r2SCAN+U gives α-NiMoO<sub>4</sub> (C2/m, No. 12) a bulk modulus K of 138 GPa. r²SCAN predicts that Mg<sub>2</sub>Ni<sub>2</sub>Ga (C2/c, No. 15) has a spin polarization of the current (negative for minority spin) of 0.00 %, a lowest plasma frequency ω<sub>p</sub> along any direction of 3.02 eV, a ħω_p (largest principal component) of 5.23 eV, a ρ<sub>0λ</sub> of 18.7 10⁻¹⁶ Ω m², a product of bulk resistivity and mean free path along the most favourable axis of 11.6 10⁻¹⁶ Ω m² and a ρλ along the worst axis of 27.1 10⁻¹⁶ Ω m². G₀W₀@PBEsol predicts that TaMo<sub>3</sub> (Immm, No. 71) (start: PBEsol) has a PBEsol+G0W0 quasiparticle lifetime of electrons 2 eV above the Fermi level of 15.6 fs, an inelastic mean free path λ for electrons at 2 eV from one-shot GW with a PBEsol starting point of 6.0 nm, a τ<sub>h</sub> at 2 eV (G₀W₀, PBEsol starting point) of 8.4 fs, a hot-hole inelastic scattering length at 2 eV by G0W0 starting from PBEsol of 3.5 nm and an inelastic mean free path λ for electrons at 5 eV from one-shot GW with a PBEsol starting point of 1.2 nm. r2SCAN+rVV10 predicts that CdGa<sub>4</sub>Sb<sub>4</sub>Se (Imm2, No. 44) has a heat of formation of -0.3 eV per atom. r²SCAN predicts that Cu<sub>2</sub>InAlTe<sub>4</sub> (I-4, No. 82) has an ε<sub>∞</sub> (r2SCAN) of 9.89. AMSET without the carriers' screening of phonons (r2SCAN's bands fitted to HSE06's, with spin-orbit coupling) predicts that AlSe (P63/mmc) has a μ<sub>e</sub> (AMSET, 600 K) of 46 cm2/V·s, a peak n-type thermoelectric power factor S²σ at 600 K from AMSET of 21.5 μW/(cm K²), an AMSET thermopower at n = 10¹⁹ cm⁻³ and T = 600 K of -402 μV/K, a peak n-type ZT at 600 K with an assumed lattice thermal conductivity of 0.82, an AMSET electron mobility along the second-best axis at 600 K of 46 cm2/V·s and a Fröhlich scattering rate for electrons in the pristine material at 600 K of 74.8 per ps. HSE06 gives Ga4SnO8 (C2/m) a net spin moment of 0.0 Bohr magnetons per atom. r2SCAN+rVV10 gives La<sub>2</sub>MgTiO<sub>6</sub> (P2<sub>1</sub>/c, No. 14) a net spin moment of 0.0 Bohr magnetons per atom. r2SCAN+U predicts that NiV<sub>11</sub>O<sub>18</sub> (P1, No. 1) (remark: the magnetic order is undecided) has a largest site-resolved magnetic moment of 1.63 Bohr magnetons, a saturation magnetisation μ_0M_s of 0.73 T, an unsigned degree of spin polarisation at E<sub>F</sub> of 100 % and a FM stabilisation energy against the most favourable competing order of -9 meV per magnetic atom. Boltzmann equation in r2SCAN+rVV10 gives Ba<sub>4</sub>VN<sub>4</sub> (P-1, No. 2) a relative coherence contribution to the lattice thermal conductivity at 300 K (BTE, r2SCAN) of 17.55 %, a highest-to-lowest directional ratio of lattice thermal conductivity κ<sub>l</sub> at 300 K obtained by solving the BTE with r2SCAN force constants of 1.46, a minimum over directions of the lattice thermal conductivity κ<sub>l</sub> at 300 K from r2SCAN Boltzmann transport of 1.04 W/m·K, a mean ratio of phonon line width to phonon frequency at 300 K (DFT-BTE, r2SCAN) of 3.06 % and a Tr(κ<sub>L</sub>)/3 at 300 K from DFT (r2SCAN) and the Boltzmann transport equation of 1.29 W/m·K. r²SCAN predicts that ScCoSn (Pnma, No. 62) has a C* (CIE L*C*h) of 1, a color coordinate L* of 73, a CIE a* of 1, a colour coordinate b* of 1, a minimum plasma energy over polarizations of 1.14 eV and an intermediate principal plasma energy normalized to the largest of 0.86. r²SCAN gives Mn<sub>3</sub>SiC (Cmcm, No. 63) a largest site-resolved magnetic moment of 2.42 Bohr magnetons, a saturation magnetisation μ_0M_s of 1.58 T, an unsigned degree of spin polarisation at E<sub>F</sub> of 37 % and a FM stabilisation energy against the most favourable competing order of 57 meV per magnetic atom. r²SCAN predicts that CsCl-type LiAg (Pm-3m, No. 221) has a plasma energy ħω_p (r2SCAN) of 7.74 eV, a r2SCAN square-wire resistivity ρ (w = 8 nm, T = 300 K) of 16.5 μΩ-cm, a phonon contribution to the electrical resistivity at 77 K (Ziman formula) of 1.49 μΩ-cm, a Drude momentum relaxation time at T = 300 K calculated with r²SCAN of 10.7 fs, a temperature coefficient of resistivity (TCR) due to electron-phonon scattering at 300 K, calculated with r2SCAN of 0.362 % per K and a resistivity anisotropy ρ<sub>max</sub>/ρ<sub>min</sub> (r2SCAN) of 1.00. r2SCAN, from the optical spectrum predicts that Pd<sub>5</sub>Al<sub>3</sub> (Pbam, No. 55) has a free-carrier plasma energy of 3.87 eV. HSE06 predicts that BaCaMgP2 (P3m1) has a calculated minimum vertical gap between the valence and conduction bands of 2.31 eV, a calculated E<sub>g</sub> (with SOC) of 2.09 eV, a theoretical density of 3.13 g cm⁻³ and an energy relative to competing phases of 58 meV per atom. r²SCAN gives GeSi<sub>7</sub> (P-43m, No. 215) a modulus of elasticity in shear of 67 GPa and a Young's modulus of elasticity of 163 GPa. In experiments on Ga2O3 (R-3c), the refractive index is 2.01 (film, 269 nm, at 633 nm, spectroscopic ellipsometry). HSE06 with independent particles, at long wavelengths predicts that corundum-type Ga<sub>2</sub>O<sub>3</sub> has a static-limit birefringence Δn(0) at the HSE06 independent-particle level of 0.025 and a static refractive index (HSE06, independent-particle approximation) of 1.89. r²SCAN gives Sc<sub>2</sub>CdN (Pmmn, No. 59) a theoretical density of 5.39 g cm⁻³, an energy relative to competing phases of 73 meV per atom, a cohesive energy E<sub>c</sub> of 4.66 eV per atom and a N(E<sub>F</sub>) of 0.30 per eV per atom. Meep, on r2SCAN predicts that Sc3ZrO (P4/mmm) has a WGP extinction ratio at λ = 193 nm of 10.7 dB and a wire grid polariser transmission at 193 nm of 23 %. r²SCAN gives Sc<sub>2</sub>Hf<sub>3</sub>N<sub>4</sub> (C2/m, No. 12) a modulus of elasticity in shear of 136 GPa and a Young's modulus of elasticity of 336 GPa. perturbation theory for the Raman spectrum (r2SCAN, on rev-vdW-DF2's modes) gives SbSeBr (Pnma) a strongest-peak-to-total Raman area ratio A<sub>peak</sub>/A<sub>total</sub> of 28 %. r²SCAN gives Fe<sub>7</sub>Ni<sub>3</sub>(11-2) (C2/m, No. 12) an E<sub>surf</sub> of 2.3 J/m^2. AMSET without the carriers' screening of phonons (r2SCAN's bands fitted to HSE06's, with spin-orbit coupling) predicts that PbIn<sub>2</sub>S<sub>4</sub> (Pnma, No. 62) has a μ<sub>e</sub> (AMSET, 900 K) of 2 cm2/V·s, a peak n-type thermoelectric power factor S²σ at 900 K from AMSET of 4.0 μW/(cm K²), an AMSET thermopower at n = 10¹⁹ cm⁻³ and T = 900 K of -479 μV/K, a peak n-type ZT at 900 K with an assumed lattice thermal conductivity of 0.30, an AMSET electron mobility along the second-best axis at 900 K of 2 cm2/V·s and a Fröhlich scattering rate for electrons in the pristine material at 900 K of 564.2 per ps. Boltzmann equation in PBEsol gives Ag<sub>2</sub>InGaS<sub>4</sub> (I-4, No. 82) (temperature: 300) an isotropic average of κ<sub>ph</sub> at T = 300 K from the Peierls-Boltzmann equation at the PBEsol level of 1.11 W/m·K, a PBEsol Boltzmann-transport lattice thermal conductivity κ<sub>l</sub> along the lowest-κ direction at 300 K of 1.03 W/m·K, a κ<sub>L</sub>,max/κ<sub>L</sub>,min at 300 K from the PBEsol phonon BTE of 1.12, a mean relative phonon linewidth at 300 K (BTE, PBEsol) of 2.89 % and a fraction of lattice thermal conductivity due to wave-like tunneling at 300 K from the Boltzmann transport equation with PBEsol of 8.48 %.